We ran HSE on Fr2PuO2Cl4 in C2/m and found that its calculated minimum vertical gap between the valence and conduction bands is 2.88 eV.
We ran HSE on C4H6Ag2Mo4N6O13 in P-1 and found that its calculated minimum vertical gap between the valence and conduction bands is 2.70 eV and its calculated band gap including spin-orbit coupling is 2.68 eV.
We ran r²SCAN+U+rVV10 on the potassium copper titanium chloride KCu2TiCl8 in P-1 and found that its calculated minimum vertical gap between the valence and conduction bands is 0.44 eV.
When Na9U3Si4O20F2 in P2/m is calculated with HSE, the calculated minimum vertical gap between the valence and conduction bands is 2.01 eV.
We ran HSE on Mg3Co3(AsO4)4 in P21/c and found that its calculated minimum vertical gap between the valence and conduction bands is 4.04 eV.
When Na3TlAt4 in Cmmm is calculated with r²SCAN+rVV10, the calculated minimum vertical gap between the valence and conduction bands is 3.08 eV, the calculated band gap including spin-orbit coupling is 2.43 eV and the calculated spin-orbit-corrected direct band-gap energy is 2.46 eV.
When Fe3CrV4O16 in C2 is calculated with HSE, the calculated minimum vertical gap between the valence and conduction bands is 3.23 eV.
When K3Sm2DyS6 in C2/m is calculated with HSE (remark: 4f levels left out), the calculated minimum vertical gap between the valence and conduction bands is 3.55 eV.
When the calcium indium fluoride CaIn2F8 in C2/m is calculated with HSE, the calculated minimum vertical gap between the valence and conduction bands is 6.43 eV and the calculated band gap including spin-orbit coupling is 6.41 eV.
When the lead actinium iodide PbAc2I2 in R-3m is calculated with r²SCAN+rVV10, the calculated minimum vertical gap between the valence and conduction bands is 0.70 eV and the calculated band gap including spin-orbit coupling is 0.27 eV.
When the calcium ytterbium oxide CaYb2O4 in Pnma is calculated with HSE, the calculated minimum vertical gap between the valence and conduction bands is 4.67 eV.
When double perovskite Bi2FeCrO6 is calculated with HSE, the calculated minimum vertical gap between the valence and conduction bands is 2.70 eV and the calculated band gap including spin-orbit coupling is 2.65 eV. As measured, Bi2FeCrO6 (phase not stated) has a band gap of 1.5 eV (solar cell absorber, gap depends on Fe/Cr ordering). As measured, Bi2FeCrO6 (alloy, R3c) has a band gap of 2.7 eV (film, optical transmission).
We ran GW (G0W0@r²SCAN) on Nb3SBr7 in P3m1 and found that its calculated minimum vertical gap between the valence and conduction bands is 1.64 eV, its VBM quasiparticle weight Z is 0.73, its quasiparticle renormalization factor Z at the CBM is 0.72, its calculated band gap including spin-orbit coupling is 1.64 eV and its calculated spin-orbit-corrected direct band-gap energy is 1.64 eV.
When the strontium magnesium molybdenum oxide Sr2MgMoO6 in P21/c is calculated with r²SCAN, the calculated minimum vertical gap between the valence and conduction bands is 2.58 eV. As measured, Sr2MgMoO6 (I4/m) has a band gap of 2.7 eV (powder, diffuse reflectance).
When Sb2S3 in R-3m is calculated with HSE, the calculated minimum vertical gap between the valence and conduction bands is 0.78 eV, the calculated band gap including spin-orbit coupling is 0.68 eV and the calculated spin-orbit-corrected direct band-gap energy is 0.68 eV. Experimentally, Sb2S3 (Pnma) has a smallest direct gap of 1.72 eV (single crystal, optical absorption) and a band gap of 1.7 eV (0 K).
When SrCaCd2F8 in I-4m2 is calculated with HSE, the calculated minimum vertical gap between the valence and conduction bands is 6.50 eV and the calculated band gap including spin-orbit coupling is 6.47 eV.
We ran r²SCAN+rVV10 on FrEuSiS4 in P212121 and found that its calculated minimum vertical gap between the valence and conduction bands is 0.14 eV and its calculated band gap including spin-orbit coupling is 0.14 eV.
When C14H19NO2 in P21 is calculated with HSE, the calculated minimum vertical gap between the valence and conduction bands is 4.53 eV and the calculated band gap including spin-orbit coupling is 4.50 eV.
When the barium tin antimonide Ba4SnSb4 in P42/nmc is calculated with HSE, the calculated minimum vertical gap between the valence and conduction bands is 0.39 eV, the calculated band gap including spin-orbit coupling is 0.20 eV and the calculated spin-orbit-corrected direct band-gap energy is 0.20 eV.
When the strontium cobalt tantalum oxide Sr3CoTaO7 in Aea2 is calculated with HSE, the calculated minimum vertical gap between the valence and conduction bands is 2.95 eV and the calculated band gap including spin-orbit coupling is 2.44 eV.
When the cesium actinium scandium selenide Cs2AcScSe4 in P2/m is calculated with HSE, the calculated minimum vertical gap between the valence and conduction bands is 2.50 eV, the calculated band gap including spin-orbit coupling is 2.36 eV and the calculated spin-orbit-corrected direct band-gap energy is 2.36 eV.
When the cesium sodium plutonium chloride Cs3Na2PuCl9 in P-3m1 is calculated with HSE, the calculated minimum vertical gap between the valence and conduction bands is 1.50 eV.
When Sb2O5 in Pbam is calculated with HSE, the calculated minimum vertical gap between the valence and conduction bands is 1.89 eV, the calculated band gap including spin-orbit coupling is 1.15 eV and the calculated spin-orbit-corrected direct band-gap energy is 1.90 eV. In experiments on Sb2O5 (phase not stated), the band gap is 3.0 eV (anodic passive film on the metal).
We ran GW (G0W0@r²SCAN) on the silver gallium sulfide AgGaS2 in Pna21 and found that its calculated minimum vertical gap between the valence and conduction bands is 2.52 eV, its VBM quasiparticle weight Z is 0.77, its quasiparticle renormalization factor Z at the CBM is 0.80, its calculated band gap including spin-orbit coupling is 2.51 eV and its calculated spin-orbit-corrected direct band-gap energy is 2.51 eV. When AgGaS2 (Pna21) is measured, the band gap is 2.81 eV (nanostructure, UV-vis absorption edge) and the band gap is 2.7 eV (nanostructure, 295 K, optical absorption).